{"formula": "S4Se6Sn4V", "sg": "P3m1", "xc": "DFT-LDA", "magnetic moment per atom [μB per atom]": 0.08}
{"formula": "CoGeRuZr", "sg": "F-43m", "xc": "PBEsol+SOC", "DOS near E_F (about ±0.2 eV) [states/eV per atom]": 0.453, "largest on-site spin moment [μB]": 0.836, "maximum absolute site-resolved orbital moment m_orb [μB]": 0.026}
{"formula": "F6Mg3S2Si", "sg": "P-3m1", "xc": "HSE06+D3", "theoretical smallest direct gap [eV]": 4.934}
{"formula": "Mn5Sc4W", "sg": "P4/mmm", "case": "FM spin arrangement", "xc": "GGA-PBEsol", "remark": "doubtful", "magnetic moment per atom [μB per atom]": 0.52}
{"formula": "As2Br2SeTe", "sg": "Pm", "xc": "DD-r²SCANH", "theoretical E_gap [eV]": 1.35}
{"formula": "AlRhSr2", "sg": "R3m", "xc": "r²SCAN", "volume [Å³ per atom]": 33.2}
{"formula": "TiCuAg", "sg": "P6/mmm", "xc": "EAM (force field)", "elastic constant C44 [GPa]": 4.76, "Poisson's ratio ν_H in the Hill approximation": 0.416, "isotropic aggregate V_P [km/s]": 4.310, "transverse acoustic velocity v_T in polycrystalline form [km/s]": 1.630, "Θ_D (elastic) [K]": 217.8}
{"formula": "Sb2SnTe4", "sg": "R-3m", "case": "+0.75% strain applied along the [1-100] axis", "xc": "evGW0@r²SCAN", "remark": "doubtful", "theoretical smallest direct gap [eV]": 0.389}
{"formula": "Si4TaZr5", "sg": "P4/m", "case": "biaxial ε_∥ = -1.2%, (001) plane", "xc": "BEEF-vdW", "DOS near E_F (about ±0.2 eV) [states/eV per atom]": 0.625}
{"formula": "BaBi2Sc2Se7", "sg": "R32", "xc": "HSE", "heat of formation [eV per atom]": -1.15}
{"formula": "Hg2STe4Zn3", "sg": "R3m", "xc": "Stillinger-Weber (force field)", "bulk modulus B [GPa]": 52}
{"formula": "C9H11NO3", "sg": "P1", "case": "under 1 GPa", "xc": "GW (G0W0@r²SCAN)", "theoretical E_gap [eV]": 5.83}
{"formula": "GeI3", "sg": "R-3", "case": "biaxial ε_∥ = -1.5%, (10-10) plane", "xc": "PBEsol+D3", "ΔE vs. the undeformed cell [meV/atom]": 1.506, "average in-plane stress (tensile positive) [GPa]": -0.440}
{"formula": "Rh2Si2U", "sg": "I4/mmm", "case": "biaxial ε_∥ = +1.2%, (110) plane", "xc": "HSE", "magnetic moment per atom [μB per atom]": 0.00}
{"formula": "CrGa", "sg": "Pm-3m", "case": "+0.8% uniaxial strain along [111]", "experimental value": "unstrained CrGa (R-3m): volume 13.78 Å³/atom (diffraction)", "xc": "r²SCAN", "volume [Å³ per atom]": 14.8}
{"formula": "LiPdPt2Sc4", "sg": "R-3m", "xc": "PET-OMat-S (machine-learned potential)", "lowest zone-center optical phonon frequency (negative if imaginary) [cm⁻¹]": 63.26}
{"formula": "C20H28Se4", "sg": "P-1", "case": "constrained to the C20H28S4 lattice", "xc": "DD-PBE0", "theoretical E_gap [eV]": 2.92}
{"formula": "Cd3HgS3Se", "sg": "Amm2", "xc": "HSE12s", "theoretical E_gap [eV]": 1.51}
{"formula": "C2H8CdI2N4Se2", "sg": "P21/c", "case": "on the lattice of C2H8CdI2N4S2", "xc": "r²SCAN+rVV10", "theoretical smallest direct gap [eV]": 3.446}
{"formula": "CO2-III", "case": "under 6 GPa", "xc": "PBEsol+D3", "conduction-band effective mass [m0]": 1.18}
{"formula": "AlCo2Fe2GaTi2", "sg": "P-4m2", "xc": "mTASK", "theoretical smallest direct gap [eV]": 0.385}
{"formula": "BaFSbTe2", "sg": "C2/m", "xc": "PET-MAD-S 1.6+D3(BJ) (machine-learned potential)", "heat of formation [eV per atom]": -1.76}
{"formula": "BeSiP2", "sg": "Amm2", "xc": "PET-OMat-S (machine-learned potential)", "lowest zone-center optical phonon frequency (negative if imaginary) [cm⁻¹]": 122.8}
{"formula": "C4H8N10S8", "sg": "P-1", "xc": "rVV10", "lowest zone-center optical phonon frequency (negative if imaginary) [cm⁻¹]": 33.55}
{"formula": "Na2Se4SiZn", "sg": "I-4", "case": "under 2 GPa", "xc": "GGA-PBEsol", "unit cell dimension a [angstrom]": 6.700, "c [angstrom]": 8.309, "calculated density [g/cm^3]": 4.054, "mean nearest-neighbour distance [angstrom]": 2.441}
{"formula": "IrNi3Si2", "sg": "P-6m2", "xc": "TM", "remark": "doubtful: it includes the strain energy of another functional's geometry", "heat of formation [eV per atom]": -0.52}
{"formula": "AlBa2NbO6", "sg": "Fm-3m", "case": "(111) plane strained biaxially by +2%, remaining dimensions unchanged", "xc": "HSE", "theoretical E_gap [eV]": 4.46}
{"formula": "Sr2Cu2Cr2TeS5", "sg": "Pm", "case": "on the lattice of Ba2Cu2Cr2TeS5", "xc": "GGA-PBEsol", "G_VRH [GPa]": 25.83, "E_Hill [GPa]": 65.18, "largest on-site spin moment [μB]": 2.877, "Poisson's ratio ν_H in the Hill approximation": 0.262, "isotropic aggregate V_P [km/s]": 4.184, "transverse acoustic velocity v_T in polycrystalline form [km/s]": 2.376}
{"formula": "antifluorite CMg2", "xc": "optB86b-vdW", "Poisson's ratio ν_H in the Hill approximation": 0.159, "isotropic aggregate V_P [km/s]": 9.063, "transverse acoustic velocity v_T in polycrystalline form [km/s]": 5.770, "Θ_D (elastic) [K]": 795.8}
{"formula": "AlFeOsTi", "sg": "F-43m", "case": "biaxial ε_∥ = +1.2%, (001) plane", "xc": "OFR2", "magnetic moment per atom [μB per atom]": 0.21}
{"formula": "Al5Cu3Ru", "sg": "I-4m2", "case": "+2.4% strain applied along the [100] axis", "xc": "PBEsol+DMFT", "maximum long-time d-shell magnetic moment in the paramagnetic phase [μB]": 0.255, "maximum instantaneous local moment of a d shell [μB]": 1.524, "QP mass enhancement": 1.150}
{"formula": "BeHgSe4Zn2", "sg": "R3m", "case": "constrained to the BeHgZn2S4 lattice", "xc": "HSE", "theoretical E_gap [eV]": 1.86}